Simulation summary

MgZn$_{2}$O$_{3}$ [P6$_{3}$mc, #186], at 3 GPa / PW91 / theoretical minimum direct energy gap: 1.541 eV; vs expt.: MgZn2O3 (alloy, P63mc): band gap 3.99 eV (film, optical transmission)